Simulation summary

ScAgAl2 [Pnma] by r2SCAN => bulk modulus K 95 GPa
tetragonal NaLa$_3$Te$_4$ [I4/mmm, no. 139] by r2SCAN+rVV10 => bulk modulus K 51 GPa
TiV2Cr [Immm] by r2SCAN => bulk modulus K 105 GPa
hexagonal La$_3$CuSiSe$_7$ [P6$_3$, no. 173] by r2SCAN+rVV10 => bulk modulus K 59 GPa
AgCuSnTe3 [P21/m] by r2SCAN+rVV10 => bulk modulus K 41 GPa
cubic V$_7$Rh [Im-3m, no. 229] by r2SCAN => bulk modulus K 213 GPa
hexagonal Ba(SH)Br [P6$_3$mc, no. 186] by r2SCAN+rVV10 => bulk modulus K 21 GPa
rhombohedral Ti$_3$N$_2$ [R-3c, no. 167] by r2SCAN => bulk modulus K 241 GPa
hexagonal KNd$_2$S$_3$ [P6$_3$/mmc, no. 194] by r2SCAN => bulk modulus K 53 GPa
CuInSnS4 [Imma] by r2SCAN => bulk modulus K 78 GPa
Sm2Ti2O7 [Fd-3m] by PBEsol => bulk modulus K 199 GPa [experiment: bulk modulus = 185.4 GPa (pyrochlore, single crystal, single-crystal high-pressure XRD)]
orthorhombic CuInTeS [I2$_1$2$_1$2$_1$, no. 24] by r2SCAN+rVV10 => bulk modulus K 62 GPa
monoclinic Ta$_3$C$_2$O [C2/m, no. 12] by r2SCAN => bulk modulus K 273 GPa
monoclinic Rb$_2$Sb$_4$S$_7$ [P2$_1$/c, no. 14] by r2SCAN+rVV10 => bulk modulus K 22 GPa
monoclinic NaGe$_3$SbTe$_5$ [Cm, no. 8] by r2SCAN+rVV10 => bulk modulus K 31 GPa
rhombohedral Zr$_8$C$_3$N$_2$ [R-3m, no. 166] by r2SCAN => bulk modulus K 166 GPa